DFT results

## Nb-W compound NbW (space group R-3m)
r2SCAN results
mean atomic volume: 17.3 A^3/atom

## AuTe2I (space group Pmma), (001) biaxial strain, ε = -1.2%
r2SCAN results
mean atomic volume: 31.6 A^3/atom
experimental value: unstrained AuTe2I (Pmma): volume = 30.24 Å³/atom (diffraction)

## Cd6Se5Te (space group P3m1)
r2SCAN results
mean atomic volume: 29.9 A^3/atom

## SiO2 (space group C2/c), -1.5% uniaxial deformation along [010]
Tersoff (force field) results
mean atomic volume: 15.8 A^3/atom
experimental value: unstrained SiO2 (C2/c): volume = 17.22 Å³/atom (diffraction)

## vanadium tantalum niobium selenide V2TaNbSe8 (space group C2/m)
PBEsol results
mean atomic volume: 20.4 A^3/atom

## Cd2PI (space group P3m1), (0001) biaxial strain, ε = -1.6%
LDA results
mean atomic volume: 29.5 A^3/atom

## hafnium zirconium silicide HfZrSi4 (space group Pmma), (010) biaxial strain, ε = +1%
PBE results
mean atomic volume: 16.8 A^3/atom

## SiGe (space group Cm)
LDA results
mean atomic volume: 20.6 A^3/atom

## Pt-Au compound PtAu (space group P4/mmm), (110) biaxial strain, ε = -1%
revPBE results
mean atomic volume: 17.0 A^3/atom

## In2MgGeO6 (space group P-6m2), under an applied pressure of 6 GPa
LDA results
mean atomic volume: 11.1 A^3/atom

## Cd2SSe (space group R-3m)
PET-OMat-S (machine-learned potential) results
mean atomic volume: 22.3 A^3/atom

## YSc3InN5 (space group R3m)
MACE-MPA-0+D3(BJ) (machine-learned potential) results
mean atomic volume: 12.1 A^3/atom

## Nb-Zn compound Nb6Zn7 (space group R-3m)
SevenNet-0 (machine-learned potential) results
mean atomic volume: 15.9 A^3/atom

## barium lanthanum ruthenium oxide Ba2LaRuO6 (space group R-3)
MACE-MPA-0 (machine-learned potential) results
remark: not the ground state
mean atomic volume: 16.1 A^3/atom
experimental value: Ba2LaRuO6 (P-1): volume = 15.59 Å³/atom (diffraction)

## CrAgSeTe (space group R3m), (0001) biaxial strain, ε = -3%
PBEsol results
mean atomic volume: 25.9 A^3/atom

## Fe-Ir-Ni compound Fe2IrNi5 (space group I4/mmm)
SevenNet-0 (machine-learned potential) results
mean atomic volume: 11.5 A^3/atom